Computed values

## cubic Ti6AuIn intermetallic (Pm-3, cubic)
r²SCAN results
formation enthalpy: -0.3 eV/atom

## triclinic Hf7SiO16 (P1, triclinic)
HSE06 results
cell volume per atom: 11 Å^3/atom

## trigonal HgPdTeO6 (P-31c, trigonal), temperature: 300
Boltzmann equation in PET-MAD, on a structure that the potential relaxed and DFT didn't results
κC/(κP + κC) at 300 K (phonon BTE, ML potential): 5.00 %
Γ_4ph/Γ_total of heat-carrying modes (300 K, BTE, ML potential): 7.0 %
cutoff MFP giving half of the total lattice thermal conductivity at 300 K by the BTE with a machine-learned force field: 14.2 nm
300 K lattice thermal conductivity (LTC) along a from the Peierls–Boltzmann equation using a machine-learned potential: 5.98 W m⁻¹ K⁻¹
MLIP-based phonon thermal conductivity in the b direction at 300 K from Boltzmann transport theory: 5.98 W m⁻¹ K⁻¹
c-axis κ_lat at 300 K from Boltzmann transport with a machine-learned force field: 2.76 W m⁻¹ K⁻¹

## ZrSiO4 (I41/amd)
r²SCAN results
ρ_calc: 4.63 g cm⁻³
formation energy with respect to competing phases: -41 meV/atom
cohesive energy: 7.02 eV/atom
experiment: density = 4.5 g/cm³ (zircon, approximate theoretical density)

## Rb3Au2Br (P4/mmm)
HSE06 results
calculated smallest direct band-gap energy Eg,dir: 2.48 eV

## orthorhombic ErNiRu intermetallic (Imma, orthorhombic)
r²SCAN results
ρ_calc: 11.34 g cm⁻³
formation energy with respect to competing phases: 3 meV/atom
electronic DOS g(EF): 0.85 per eV per atom

## monoclinic platinum silicide Pt2Si3 (C2/c, monoclinic), spin polarisation off
r²SCAN results
formation enthalpy: -0.5 eV/atom

## monoclinic zirconium molybdenum carbide Zr2Mo2C3 (C2/m, monoclinic)
r²SCAN results
shear modulus of elasticity: 116 GPa
Young modulus: 295 GPa

## monoclinic thallium tin sulfide Tl2Sn2S5 (C2/c, monoclinic)
r2SCAN+rVV10 results
formation enthalpy: -0.5 eV/atom

## Al2GeS (I-42d)
r²SCAN results
bulk modulus B0: 69 GPa

## cubic Dy4CoAl intermetallic (F-43m, cubic)
PBEsol+DMFT at 600 K with a fixed double counting, paramagnetic results
remark: 4f levels left out; 4f moments left out
charge gap of the paramagnetic DMFT solution: 0.0 eV
mass renormalisation factor within DMFT: 1.05
electronic specific heat coefficient γ per formula unit from dynamical mean-field theory: 10.9 mJ/(mol K²)
highest DMFT-calculated instantaneous local moment along the quantization axis: 1.41 μ_B
largest persistent on-site moment along one axis in the paramagnetic DMFT solution: 0.10 μ_B

## trigonal calcium magnesium antimonide CaMg2Sb2 (P-3m1, trigonal)
AFQMC on cohesion (with the RPA's size correction) results
E_coh (AFQMC): 3.03 eV/atom
correlation share of E_coh: 43 %

## B2 CoGa (Pm-3m)
r²SCAN results
bulk modulus B0: 186 GPa

## monoclinic yttrium scandium nitride Y5ScN6 (C2/m, monoclinic)
derived from DFT (r2SCAN) results
band gap of the r2SCAN starting point for G0W0: 0.53 eV

## CaPbTe2 (P4/mmm)
r2SCAN+rVV10 results
total magnetic moment per atom: 0.0 μB/atom

## GdFeAl4 (P21/m), (001) surface
r²SCAN results
surface energy per unit area: 1.4 J/m2

## cubic TiCoBi intermetallic (F-43m, cubic), (1 0 0) face, spin polarisation off
r²SCAN results
remark: may be polar
surface energy per unit area: 2.0 J/m2

## (0001) trigonal PbAs2O6 surface (P-31m, trigonal)
r²SCAN results
surface energy per unit area: 0.5 J/m2

## trigonal Zr2CoCuSn2 intermetallic (P3m1, trigonal)
PBEsol+DMFT at 600 K with a fixed double counting results
relative DMFT spectral weight of the magnetic ions at the poorer gap edge (taken as 0 for no gap or a gap set by a wide band): 0.00 %

## monoclinic Li2Sn(OH)6 (P2_1/c, monoclinic)
r²SCAN results
cell volume per atom: 8 Å^3/atom

## rhombohedral bismuth magnesium tin oxide Bi2MgSnO6 (R3, rhombohedral)
r²SCAN results
calculated electronic band gap: 3.5 eV

## tetragonal vanadium germanide V5Ge3 (I4/mcm, tetragonal)
r²SCAN results
cell volume per atom: 14 Å^3/atom
experiment: V5Ge3 (P63/mcm): volume = 14.23 Å³/atom (diffraction)

## triclinic barium telluride Ba2Te3 (P-1, triclinic)
r2SCAN+rVV10 results
cell volume per atom: 42 Å^3/atom

## rhombohedral CaGeF6 (R-3, rhombohedral)
AFQMC on cohesion (against r2SCAN) results
auxiliary-field quantum Monte Carlo correction to the cohesive energy: -0.08 eV/atom